{"compound": "Cd3Mg3SSe5", "space_group": "P3m1", "method": "PBE+D3", "calculated direct band gap [eV]": 1.205}
{"compound": "Ti2CoRuSi8", "space_group": "#10", "method": "PET-OMat-S (machine-learned potential)", "volume per atom [Å³ per atom]": 15.2}
{"compound": "LiSbS2", "space_group": "#15", "system": "+1% biaxial strain in the (100) plane", "method": "DFT (PBEsol)", "E_strained − E_unstrained [meV/atom]": 0.835, "direction-averaged in-plane stress σ_ip (positive for tension) [GPa]": 0.758}
{"compound": "ordered Sn0.25Ge0.25Si0.5O2", "space_group": "#71", "system": "at 3 GPa", "method": "DFT (PBEsol)", "electron band mass [mₑ]": 0.31}
{"compound": "Cu4SbAs", "space_group": "P4mm", "method": "PET-MAD-S 1.6 (machine-learned potential)", "Hill shear modulus [GPa]": 19.74, "E_Hill [GPa]": 55.73, "C11 [GPa]": 142.5, "C12 [GPa]": 71.32, "C13 [GPa]": 88.40, "C33 [GPa]": 176.1}
{"compound": "Zr2PbSrO6", "space_group": "#107", "method": "DFT (PBE)", "formation energy [eV/atom]": -2.89}
{"compound": "MgZnSe2", "space_group": "R-3m", "system": "-1% uniaxial strain along [0001]", "method": "PET-OMat-S (machine-learned potential)", "volume per atom [Å³ per atom]": 20.1}
{"compound": "ZnCd2S2Se", "space_group": "#119", "system": "+1% biaxial strain in the (001) plane", "method": "PET-OMat-S (machine-learned potential)", "lowest Γ-point phonon frequency excluding acoustic modes (imaginary reported as negative) [cm-1]": 45.78}
{"compound": "AlFeBi2O6", "space_group": "#148", "system": "-1% biaxial strain in the (0001) plane", "method": "DFT (PBE)", "relative change in the (0001) interplanar spacing [%]": 0.498}
{"compound": "SnCd2Se2Te", "space_group": "P3m1", "system": "at 4.5 GPa", "method": "DFT (PBEsol)", "volume per atom [Å³ per atom]": 23.5}
{"compound": "ordered Sn0.5Ge0.5Sb2Te4", "space_group": "#8", "method": "DFT (PBEsol)", "a-axis length [Å]": 13.60, "b-axis length [Å]": 6.032, "unit-cell parameter c [Å]": 12.18, "volumetric mass density [g/cm^3]": 6.260, "⟨d_NN⟩ [Å]": 2.882, "β angle of the conventional unit cell [degrees]": 115.5}
{"compound": "BiFe2AsO6", "space_group": "#146", "system": "spins alternating (10-11) planes", "method": "PBE+U", "magnetic moment per atom [μ_B/atom]": 0.00}
{"compound": "ordered Sn0.0625Ge0.0625Si0.875", "space_group": "#111", "method": "DFT (PBE)", "electron band mass [mₑ]": 0.27}
{"compound": "ordered Sn0.5Si0.5C", "space_group": "#25", "method": "DFT (PBEsol)", "volumetric mass density [g/cm^3]": 4.814, "⟨d_NN⟩ [Å]": 1.839, "a-axis length [Å]": 2.610, "b-axis length [Å]": 3.079, "unit-cell parameter c [Å]": 7.333, "⟨d⟩ from the Sn site to its 2 NNs [Å]": 2.356}
{"compound": "cubic NbAgO3", "method": "BLYP", "volume per atom [Å³ per atom]": 13.1, "experimental value": "NbAgO3 (Pbcm): volume 12.15 Å³/atom (292 K, diffraction)"}
{"compound": "Ta3Ge4Si2", "space_group": "C2", "system": "+0.75% shear strain between [010] and [001]", "method": "DFT (PBEsol)", "mean density of states in a window of roughly ±0.2 eV centred on E_F [states/eV per atom]": 0.393, "E_strained − E_unstrained [meV/atom]": 0.331, "tangential stress [GPa]": 0.907}